Calculated properties

r²SCAN run on CaLaY2Co (P4/mmm) finished: magnetic moment per atom = 0.00 μ_B/atom
r²SCAN run on Cu₂Ir₂La₃Si₄ (No. 71) finished: V_zz(Ir) = -5.26 ×10²¹ V/m², asymmetry parameter of the electric field gradient at Ir = 0.33, unsigned quadrupole coupling constant (QCC) of Ir = 104 MHz, highest ν_NQR(Ir) = 52.9 MHz
r2SCAN+rVV10 run on Ga(010) on NaF(001) (rock salt structure) (remark: this method failed a lab check: a work of adhesion's change between two substrates) finished: ideal work of separation = 0.27 J/m^2, work of adhesion (capped at twice the metal surface energy) = 0.27 J/m^2
r²SCAN run on ZnAuAg₂Ba (No. 44) finished: V_zz(Au) = -12.9 ×10²¹ V/m², asymmetry parameter of the electric field gradient at Au = 0.28
r2SCAN + SOC run on PdRh₄Fe₅ (No. 123) finished: palladium orbital moment m_orb for S ∥ a = 0.034 μB
HSE06 run on zinc-blende GaSb (F-43m), Be on Ga's site next to a vacancy of Ga (remark: Be_Ga–v_Ga can rearrange into a lower defect) finished: (−1/−2) defect level above the top of the valence band = 0.18 eV, (−1/−2) defect level below the bottom of the conduction band = 0.57 eV
r²SCAN run on AuCu₈Ni₂ (No. 12) finished: V_zz(Au) = 2.77 ×10²¹ V/m², asymmetry parameter of the electric field gradient at Au = 0.89
r²SCAN run on In₂ScLa₂ (No. 12) finished: V_zz(Sc) = -1.29 ×10²¹ V/m², asymmetry parameter of the electric field gradient at Sc = 0.59, unsigned quadrupole coupling constant (QCC) of Sc = 6.84 MHz, highest ν_NQR(Sc) = 1.41 MHz
r²SCAN run on GaAu₂Ca (No. 62) finished: unsigned quadrupole coupling constant (QCC) of Au = 326 MHz, highest ν_NQR(Au) = 169 MHz
r2SCAN with HSE06 band edges run on Si₅O₂₅P₆ (No. 148), Nb_Si, Wyckoff position 6c at (0, 0, 0.18) finished: (−2/−3) defect level above the top of the valence band = 6.43 eV, (−2/−3) defect level below the bottom of the conduction band = 1.42 eV
r²SCAN run on Pd4Cu (I4/mmm) finished: A_U = 1.9
r²SCAN run on Sn₃Au₂Sr₂ (No. 63) finished: V_zz(Au) = -11.2 ×10²¹ V/m², asymmetry parameter of the electric field gradient at Au = 0.65, unsigned quadrupole coupling constant (QCC) of Au = 148 MHz, highest ν_NQR(Au) = 78.9 MHz
r²SCAN run on Au₅Pt (No. 12) finished: lowest of the three principal unscreened plasma energies = 6.64 eV
r²SCAN run on ilmenite-type VCuO₃ (No. 148) finished: polaron mass for electrons = 2.7 m_0
r²SCAN run on a-Zr₄₅Si₂₉Ti₂₀Mo₆ (remark: a learned potential made the glass; the density missed its lab check) finished: Young's modulus = 116.949 GPa, mean coordination by solid-angle shells = 11.927, mean bond length by solid-angle shells = 2.991 Å
r²SCAN run on SnCa₄P (No. 123) finished: Ca 3d partial density of states at the Fermi level per eV per Ca atom = 0.22, Sn 5s partial density of states at the Fermi level per eV per Sn atom = 0.009, Sn 5p partial density of states at the Fermi level per eV per Sn atom = 0.038, P 3p partial density of states at the Fermi level per eV per P atom = 0.024
r2SCAN+rVV10 run on IrLa₃NSe (No. 11) finished: V_zz(Ir) = -18.3 ×10²¹ V/m², asymmetry parameter of the electric field gradient at Ir = 0.19, unsigned quadrupole coupling constant (QCC) of Ir = 362 MHz, highest ν_NQR(Ir) = 182 MHz
r2SCAN+rVV10 with HSE06 band edges run on Ge₃N₄(10-10)/BiSe₂(100) interface finished: E_v(Ge₃N₄) - E_v(BiSe₂) = -1.18 eV, E_c(Ge₃N₄) - E_c(BiSe₂) = 1.94 eV
r²SCAN run on Ca3IrAl3Si2 (P-62m), 193Ir Mössbauer spectrum finished: electric quadrupole splitting at the iridium nucleus = -2.56 mm/s, V_zz(Ir) = -16.6 ×10²¹ V/m², asymmetry parameter of the electric field gradient at Ir = 0.00
r2SCAN with HSE06 band edges run on VBa₂N₃ (No. 64), Baᵢ, in the growth limit that most favours this defect (remark: further charges may be stable) finished: formation energy (charge +2, Fermi level at VBM) = -0.61 eV, formation energy (charge +1, Fermi level at VBM) = 1.61 eV
r²SCAN run on AuIr₂Hf₂ (No. 127), 193Ir Mössbauer resonance finished: electric quadrupole splitting at the iridium nucleus = 1.43 mm/s, V_zz(Ir) = 9.07 ×10²¹ V/m², asymmetry parameter of the electric field gradient at Ir = 0.37
r2SCAN with HSE06 band edges run on Ba2SrTeO6 (R-3), interstitial O, in the growth that favours it most finished: formation energy (charge +1, Fermi level at VBM) = 1.27 eV
HSE06 + SOC run on antimonselite (Sb₂Se₃) finished: thermoelectric power of the undoped crystal at 600 K = -535 μV K⁻¹
r2SCAN + SOC run on LaI₃ (No. 63) finished: σ_a/τ (undoped, 900 K) = 1.7e-05 ×10¹⁸ per Ω m s, undoped electrical conductivity over relaxation time along the b axis at 900 K = 1.8e-05 ×10¹⁸ per Ω m s, relaxation-time-normalized electrical conductivity of the undoped crystal parallel to the c axis at 900 K = 4.6e-05 ×10¹⁸ per Ω m s
r2SCAN + SOC run on SnV4Te8 (F-43m) finished: V orbital moment for magnetization along [110] = -0.018 μB
r²SCAN run on NiPd9Zn2 (P4/mmm) finished: spin polarization at E_F = -22 %
PBE0 run on Pt2Al3 (P-3m1) finished: formation energy from the elements = -1.17 eV atom⁻¹; vs experimental value: formation enthalpy -475 kJ/mol (quoted from the de Boer and Pretorius compilations)
G0W0 from r2SCAN, plus r2SCAN's shift by spin-orbit coupling run on ZnCu₂GeSe₄ (No. 82), geometry: r2SCAN finished: calculated minimum direct band gap = 0.88 eV; vs experimental value: band gap 1.38 eV (powder, diffuse reflectance)
r²SCAN run on AuLi₂Rb₃F₉ (No. 164) finished: unsigned quadrupole coupling constant (QCC) of Au = 436 MHz, highest ν_NQR(Au) = 218 MHz
r²SCAN run on Ce₂H₄Se (No. 166) finished: elastic stiffness C11 = 157 GPa, elastic stiffness C12 = 40.2 GPa, elastic stiffness C13 = 28.3 GPa, elastic stiffness C33 = 142 GPa, elastic stiffness C44 = 35.1 GPa, elastic stiffness C14 = 2.9 GPa
r²SCAN run on TmOs2Si2 (I4/mmm) finished: V_zz(Os) = 18.1 ×10²¹ V/m², asymmetry parameter of the electric field gradient at Os = 0.00, unsigned quadrupole coupling constant (QCC) of Os = 376 MHz, highest ν_NQR(Os) = 188 MHz
GW (G0W0 from r2SCAN) run on TiGe₂O₆ (No. 15) finished: calculated minimum direct band gap = 5.88 eV, calculated energy gap including spin-orbit interaction = 5.82 eV, calculated lowest direct energy gap with spin–orbit effects = 5.88 eV